Calculated properties

Y2AlSi2 in Immm (+3% [010] uniaxial strain) was studied in r2SCAN meta-GGA, where its a-axis length equals 4.045 Å, its b lattice parameter equals 5.869 Å, its length of lattice vector c equals 8.694 Å, its calculated density equals 4.199 g/cm3, its nearest-neighbor distance averaged over all atoms equals 2.709 Å and its shortest Al–neighbor distance in the first coordination shell equals 2.649 Å. Measurements on Y2AlSi2 (Immm) find a = 4.05, b = 5.748, c = 8.663 Å (diffraction, on the paper's own axes).

Within DFT (PBEsol), CdZn4S5 in R3m is found to have an a-axis length of 3.842 Å, a length of lattice vector c of 47.48 Å, a calculated density of 4.386 g/cm3 and a nearest-neighbor distance averaged over all atoms of 2.333 Å.

ordered Cd0.5Hg0.5S0.5Te0.5 in P2 ((100) plane strained biaxially by +3%) was studied in DFT (PBE), where its a-axis length equals 7.612 Å, its b lattice parameter equals 4.473 Å, its length of lattice vector c equals 10.33 Å, its calculated density equals 6.698 g/cm3, its nearest-neighbor distance averaged over all atoms equals 2.650 Å and its shortest Cd–neighbor distance in the first coordination shell equals 2.548 Å.

Sr2FeOsO6 in Fm-3m ((111) plane strained biaxially by +3%) was studied in DFT (PBE), where its a-axis length equals 8.044 Å, its calculated density equals 6.612 g/cm3, its nearest-neighbor distance averaged over all atoms equals 2.140 Å, its shortest Sr–neighbor distance in the first coordination shell equals 2.780 Å and its longest Sr bond length in the first coordination shell equals 2.892 Å.

K4NaCl5 in I4/m (at 8 GPa) was studied in DFT (PBE), where its a-axis length equals 9.059 Å, its length of lattice vector c equals 5.763 Å, its calculated density equals 2.505 g/cm3, its nearest-neighbor distance averaged over all atoms equals 2.772 Å, its shortest Na–neighbor distance in the first coordination shell equals 2.677 Å and its longest Na bond length in the first coordination shell equals 2.881 Å.

Within DFT-LDA, Ti4ZnSnN2 in P-6m2 (-1% biaxial strain in the (0001) plane) is found to have an a-axis length of 2.988 Å, a length of lattice vector c of 13.33 Å, a calculated density of 6.502 g/cm3, a nearest-neighbor distance averaged over all atoms of 2.240 Å, a shortest N–neighbor distance in the first coordination shell of 2.040 Å and a longest N bond length in the first coordination shell of 2.070 Å.

Within DFT (PBEsol), Mo in Im-3m (at 6 GPa) is found to have an a-axis length of 3.109 Å, a calculated density of 10.60 g/cm3, a nearest-neighbor distance averaged over all atoms of 2.693 Å, a shortest Mo–neighbor distance in the first coordination shell of 2.693 Å, a longest Mo bond length in the first coordination shell of 2.693 Å and a relative volume change of -2.030 %. Experimentally, Mo (bcc, Im-3m) at ambient pressure has a = 3.147 Å (high-purity compact metal) and a density of 10.2 g/cm³ (298 K).

Within DFT (PBEsol), Au7Ag in Pmmm is found to have an a-axis length of 2.893 Å, a b lattice parameter of 5.790 Å, a length of lattice vector c of 8.090 Å, a calculated density of 18.22 g/cm3, a nearest-neighbor distance averaged over all atoms of 2.873 Å and a shortest Ag–neighbor distance in the first coordination shell of 2.869 Å.

Within DFT (PBE), ScNbH2 in Pmmm (+2.4% [100] uniaxial strain) is found to have an a-axis length of 3.142 Å, a b lattice parameter of 3.079 Å, a length of lattice vector c of 4.881 Å, a calculated density of 4.918 g/cm3, a nearest-neighbor distance averaged over all atoms of 1.958 Å and a shortest Nb–neighbor distance in the first coordination shell of 1.937 Å.

Within DFT (PBE), MoRe3S4Te4 in R3m ((0001) plane strained biaxially by -1.5%) is found to have an a-axis length of 7.063 Å, a length of lattice vector c of 18.12 Å, a calculated density of 8.227 g/cm3, a nearest-neighbor distance averaged over all atoms of 2.499 Å, a shortest S–neighbor distance in the first coordination shell of 2.345 Å and a longest S bond length in the first coordination shell of 2.350 Å.

Within DFT (PBEsol), In3Ga4P7 in R3m ((0001) plane strained biaxially by -1.5%) is found to have an a-axis length of 3.916 Å, a length of lattice vector c of 69.03 Å, a calculated density of 4.566 g/cm3, a nearest-neighbor distance averaged over all atoms of 2.389 Å, a shortest P–neighbor distance in the first coordination shell of 2.341 Å and a longest P bond length in the first coordination shell of 2.536 Å.

In2GaSb3 in Imm2 was studied in r2SCAN meta-GGA, where its a-axis length equals 4.530 Å, its b lattice parameter equals 13.60 Å, its length of lattice vector c equals 6.427 Å, its calculated density equals 5.573 g/cm3 and its nearest-neighbor distance averaged over all atoms equals 2.720 Å.

A sheet of LiCuBr2 was studied in DFT (PBE), where its a-axis length equals 4.196 Å, its nearest-neighbor distance averaged over all atoms equals 2.521 Å, its height difference Δz between the highest and lowest atoms equals 2.796 Å, its shortest Cu–neighbor distance in the first coordination shell equals 2.521 Å and its longest Cu bond length in the first coordination shell equals 2.521 Å.

Within DFT (PBE), Ba2Ni5Ga4 in Cmce is found to have an a-axis length of 9.993 Å, a b lattice parameter of 14.02 Å and a length of lattice vector c of 5.775 Å.

Within DFT (PBE), Pd5CdAs in P4/mmm is found to have an a-axis length of 4.050 Å, a length of lattice vector c of 7.087 Å, a calculated density of 10.28 g/cm3, a nearest-neighbor distance averaged over all atoms of 2.612 Å, a shortest Pd–neighbor distance in the first coordination shell of 2.511 Å and a longest Pd bond length in the first coordination shell of 2.887 Å. Measurements on it find a = 3.976, c = 6.987 Å (powder XRD).

AlSiGeTaO8 in I-4m2 was studied in r2SCAN meta-GGA, where its a-axis length equals 6.256 Å, its length of lattice vector c equals 6.169 Å, its calculated density equals 6.006 g/cm3 and its nearest-neighbor distance averaged over all atoms equals 1.727 Å.

Within DFT (PBE), MgZnO2 in Pmn21 (+1.6% biaxial strain in the (001) plane) is found to have an a-axis length of 3.355 Å, a b lattice parameter of 5.764 Å, a length of lattice vector c of 5.156 Å, a calculated density of 4.053 g/cm3, a nearest-neighbor distance averaged over all atoms of 2.004 Å and a shortest Mg–neighbor distance in the first coordination shell of 2.000 Å.

Within DFT (PBEsol), L12 Fe3Pt in Pm-3m is found to have an a-axis length of 3.687 Å, a calculated density of 12.01 g/cm3, a nearest-neighbor distance averaged over all atoms of 2.607 Å, a shortest Fe–neighbor distance in the first coordination shell of 2.607 Å and a longest Fe bond length in the first coordination shell of 2.607 Å. In experiments on it, a = 3.73 Å (L1_2, ordered, below 850 C).

Within DFT (PBEsol), Na5LiS6 in Amm2 is found to have an a-axis length of 5.196 Å, a b lattice parameter of 12.95 Å, a length of lattice vector c of 7.504 Å, a calculated density of 2.067 g/cm3, a nearest-neighbor distance averaged over all atoms of 2.481 Å and a shortest S–neighbor distance in the first coordination shell of 2.125 Å.

LaPdGa2 in Cmmm (-3% uniaxial strain along [001]) was studied in DFT (PBE), where its a-axis length equals 4.379 Å, its b lattice parameter equals 18.65 Å, its length of lattice vector c equals 4.206 Å, its calculated density equals 7.440 g/cm3, its nearest-neighbor distance averaged over all atoms equals 2.733 Å and its shortest Ga–neighbor distance in the first coordination shell equals 2.533 Å.

Within DFT (PBEsol), Zn2Al3 in C2/m ((100) plane strained biaxially by +2%) is found to have an a-axis length of 9.069 Å, a b lattice parameter of 2.860 Å, a length of lattice vector c of 7.039 Å, a calculated density of 4.454 g/cm3, a nearest-neighbor distance averaged over all atoms of 2.745 Å and a shortest Al–neighbor distance in the first coordination shell of 2.742 Å.

Within DFT (PBE), HfZr5N6 in P-6m2 ((11-20) plane strained biaxially by -1.2%) is found to have an a-axis length of 3.162 Å, a length of lattice vector c of 16.27 Å, a calculated density of 8.391 g/cm3, a nearest-neighbor distance averaged over all atoms of 2.262 Å, a shortest N–neighbor distance in the first coordination shell of 2.248 Å and a longest N bond length in the first coordination shell of 2.299 Å.

PtPd2NiSi4 in Pm ((001) plane strained biaxially by +1.5%) was studied in DFT (PBEsol), where its a-axis length equals 5.514 Å, its b lattice parameter equals 3.528 Å, its length of lattice vector c equals 5.835 Å, its calculated density equals 8.470 g/cm3, its nearest-neighbor distance averaged over all atoms equals 2.379 Å and its shortest Si–neighbor distance in the first coordination shell equals 2.352 Å.

Within DFT (PBEsol), CaMg2Sb2 in P-3m1 is found to have an a-axis length of 4.642 Å, a length of lattice vector c of 7.463 Å, a calculated density of 3.960 g/cm3, a nearest-neighbor distance averaged over all atoms of 2.920 Å, a shortest Mg–neighbor distance in the first coordination shell of 2.843 Å and a longest Mg bond length in the first coordination shell of 2.913 Å. Measurements on CaMg2Sb2 (P-3m1) find a = 4.66, c = 7.58 Å (Al2CaSi2 type, X-ray diffraction) and a density of 3.95 g/cm³ (Al2CaSi2 type, direct density measurement).

LaCo9P4 in I4/mcm was studied in DFT (PBE), where its a-axis length equals 7.695 Å and its length of lattice vector c equals 11.43 Å.

Within r2SCAN meta-GGA, SBT (SrBi2Ta2O9) in I4/mmm ((001) plane strained biaxially by -2%) is found to have an a-axis length of 3.833 Å, a length of lattice vector c of 25.23 Å, a calculated density of 9.064 g/cm3, a nearest-neighbor distance averaged over all atoms of 2.098 Å, a shortest O–neighbor distance in the first coordination shell of 1.894 Å and a longest O bond length in the first coordination shell of 2.294 Å. Measurements on unstrained SrBi2Ta2O9 (Cmc21) find a density of 8.801 g/cm³ (from XRD lattice parameters). Measurements on unstrained SrBi2Ta2O9 (I4/mmm) find a = 3.927, c = 25.142 Å (diffraction).

Within PBE+D3(BJ), ordered TiSnS3.5Se0.5 in P3m1 (+2.4% [1-100] uniaxial strain) is found to have an a-axis length of 3.601 Å, a length of lattice vector c of 23.01 Å, a calculated density of 4.147 g/cm3, a nearest-neighbor distance averaged over all atoms of 2.498 Å, a shortest Ti–neighbor distance in the first coordination shell of 2.410 Å and a longest Ti bond length in the first coordination shell of 2.652 Å.

Within DFT (PBEsol), Y2HfSiO7 in Cm is found to have an a-axis length of 6.785 Å, a b lattice parameter of 9.179 Å, a length of lattice vector c of 5.183 Å, a calculated density of 5.201 g/cm3, a nearest-neighbor distance averaged over all atoms of 1.858 Å and a conventional unit cell angle β of 100.9 °.

Within PBE+U, CrFe2F9 in P-3m1 is found to have an a-axis length of 5.503 Å and a length of lattice vector c of 6.738 Å.

Within DFT (PBE), ordered Ga0.4Al0.6P0.4As0.6 in Cm is found to have an a-axis length of 20.74 Å, a b lattice parameter of 3.994 Å, a length of lattice vector c of 5.637 Å, a calculated density of 3.748 g/cm3, a nearest-neighbor distance averaged over all atoms of 2.418 Å and a conventional unit cell angle β of 105.8 °.

Within DFT (PBEsol), Si2CGe in Pm is found to have an a-axis length of 5.771 Å, a b lattice parameter of 3.461 Å, a length of lattice vector c of 6.132 Å, a calculated density of 3.818 g/cm3, a nearest-neighbor distance averaged over all atoms of 2.051 Å and a conventional unit cell angle β of 90.23 °.

MoReS6 in P4/m (at 4 gigapascals) was studied in DFT (PBEsol), where its a-axis length equals 5.893 Å, its length of lattice vector c equals 4.521 Å, its calculated density equals 5.019 g/cm3, its nearest-neighbor distance averaged over all atoms equals 2.172 Å, its shortest Mo–neighbor distance in the first coordination shell equals 2.260 Å and its longest Mo bond length in the first coordination shell equals 2.328 Å.